Calculated properties

When Bi2Sb2Se3STe2 in R3m is calculated with PET-OMAD-S+D3(BJ) (machine-learned potential), the formation enthalpy is -0.25 eV atom⁻¹. When SnGeSi2O8 in Pm is calculated with TPSS, the CBM effective mass is 0.33 m0. When NaAgBr2 in P3m1 is calculated with DFT (r2SCAN), the theoretical E_gap is 2.31 eV. When ordered W₀.₅Mo₀.₅N in P3m1, #156 (ε_biax = -1.2% in the (0001) plane) is calculated with DFT (r2SCAN), the theoretical E_gap is 0.00 eV. We ran DFT (r2SCAN) on C5 Hf1 Ta2 V2 in Immm, #71 (ε_biax = -1.6% in the (010) plane) and found that its lattice constant a is 3.056 Å, its lattice parameter b is 4.437 Å, its lattice parameter c is 15.20 Å, its theoretical density is 11.32 g/cm³, its mean distance to the closest neighbouring atom is 2.121 Å and its shortest bond length from Ta to its first coordination sphere is 2.143 Å. When Mo2 Ta1 in Fmmm, #69 is calculated with DFT-PBE, the Poisson's ratio (Hill) is 0.318, the aggregate compressional wave velocity V_P is 5.452 km/s, the speed of sound (shear waves, polycrystal) is 2.815 km/s and the Debye temperature (elastic) is 368.4 K. We ran DFT-PBEsol on InGa3N4 in P-4m2 (+2.4% biaxial strain in the (001) plane, other dimensions held) (remark: without LO-TO splitting) and found that its top zone-centre optical mode is 620 1/cm. We ran DFT-PBE on Al2 Lu1 O6 Y1 in I-42m, #121 (at a pressure of 15 GPa) and found that its relative volume change is -6.438 %. We ran DFT-PBE on Al2 Co1 Ta1 in P4/mmm, #123 and found that its theoretical E_gap is 0.00 eV. We ran Tersoff (force field) on ordered Ge₀.₂₅Si₀.₇₅ in Fmm2, #42 (-1.5% axial strain along [001] at fixed cross-section) (remark: without LO-TO splitting) and found that its top zone-centre optical mode is 562 1/cm. In experiments on Ge0.25Si0.75 (diamond-type random alloy, Fd-3m), the highest zone-centre phonon is 502 cm⁻¹ (film, 300 K, Raman scattering). We ran DFT-PBEsol on Ga1 In1 O3 in R3c, #161 (+1.6% axial strain along [11-20] at fixed cross-section) and found that its E_strain is 2.792 meV per atom and its tension-positive uniaxial stress is 4.990 GPa. When ordered W₀.₅Mo₀.₅Se₃ in Cmmm, #65 is calculated with AM05, the theoretical E_gap is 0.00 eV. When alpha-Bi (ε_[1-100] = +3%, uniaxial) is calculated with AM05 (remark: doubtful: the cells may differ in a second way, such as a distortion that only some of them made, so their differences needn't come from the stated change), the volume per atom is 34.5 Å^3/atom. In the lab, unstrained Bi (R-3m) shows a volume of 35.07 Å³/atom (78 K, diffraction). We ran DFT (r2SCAN) on HfZrTi2O8 in Pmmm and found that its formation enthalpy is -3.46 eV atom⁻¹. When ordered Sn₀.₂Si₀.₃Ge₀.₅ in Imm2, #44 (ε_biax = -2% in the (001) plane) is calculated with DFT-PBE, the largest Ge–ligand distance in the first coordination shell is 2.654 Å and the lattice strain Δd/d_0 of the (001) planes is 1.571 %. When Ca1 Li2 O4 Si1 in P3₁21, #152 (+2.4% axial strain along [0001] at fixed cross-section) is calculated with DFT-PBEsol, the CBM effective mass is 0.60 m0. When Al1 Si3 in I4/mmm, #139 (at a pressure of 8 GPa) is calculated with DFT-PBE, the lattice constant a is 3.822 Å, the lattice parameter c is 7.539 Å, the theoretical density is 3.354 g/cm³, the mean distance to the closest neighbouring atom is 2.684 Å and the mean Si-site bond distance (CN = 12) is 2.690 Å. When YInGa2O6 in P-3m1 (on the lattice of ScInGa2O6) is calculated with hybrid DFT (HSE06), the theoretical E_gap is 4.02 eV. We ran DFT (r2SCAN) on Al1 Mn2 Sb1 Y2 in Amm2, #38 (remark: doubtful) and found that its formation enthalpy is -0.53 eV atom⁻¹. When C5 Si4 Ta1 in Cm, #8 is calculated with DFT-PBE, the volume per atom is 11.3 Å^3/atom. When Al3 B1 Ga2 N6 in P31m, #157 (ε_biax = +2% in the (0001) plane) is calculated with revPBE, the CBM effective mass is 0.28 m0. We ran DFT-PBEsol on Ni2 Pd1 Pt1 Si4 in Pm, #6 (ε_biax = -1% in the (010) plane) and found that its theoretical E_gap is 0.00 eV. We ran DFT-PBE on O3 Ti1 Zn1 in Pna2₁, #33 (under biaxial strain of +3% in the (001) plane, other dimensions fixed) and found that its min. optical phonon freq. at Γ (imag. as negative) is 70.01 1/cm. We ran DFT-PBEsol on ordered Ga₀.₅Al₀.₅N in P3m1, #156 (ordered P3m1 structure with 38% unlike-atom pairs) and found that its formation enthalpy is -1.07 eV atom⁻¹. When FeB-type TiSi in Pnma, #62 (ε_[001] = +3%, uniaxial) is calculated with DFT (r2SCAN) (remark: without LO-TO splitting), the top zone-centre optical mode is 458 1/cm. When Cd1 Li3 in Fm-3m, #225 is calculated with MACE-MPA-0 (machine-learned potential) (remark: without LO-TO splitting), the top zone-centre optical mode is 331 1/cm. When O6 Ru1 Sn1 Sr2 in P4/mmm, #123 is calculated with SevenNet-l3i5 (machine-learned potential), the isotropic shear modulus μ (Hill approximation) is 70.48 GPa, the Young's modulus (Voigt–Reuss–Hill average) is 183.2 GPa, the elastic stiffness coefficient c11 is 256.4 GPa, the elastic stiffness coefficient c12 is 128.2 GPa, the elastic stiffness coefficient c13 is 92.33 GPa and the elastic stiffness coefficient c33 is 240.3 GPa. When MgZnGe2O6 in R3 (+2% biaxial strain in the (0001) plane, other dimensions held) is calculated with DFT-PBEsol, the theoretical direct band gap is 2.709 eV. We ran DFT-PBE on HfGeSi in Fdd2 and found that its theoretical density is 9.059 g/cm³, its mean distance to the closest neighbouring atom is 2.686 Å, its lattice constant a is 5.154 Å, its lattice parameter b is 9.053 Å, its lattice parameter c is 8.775 Å and its mean Hf-site bond distance (CN = 10) is 2.861 Å. We ran DFT-PBE on Al8 Cu3 Ir1 in C222, #21 (under biaxial strain of +3% in the (010) plane, other dimensions fixed) (remark: doubtful) and found that its E_strain is 20.12 meV per atom. When Cd3 Hg3 S1 Se5 in P3m1, #156 is calculated with Stillinger-Weber (force field), the bulk modulus K is 54 GPa. When Nb1 O4 Y1 in Cmmm, #65 is calculated with LAK, the bulk modulus K is 180 GPa.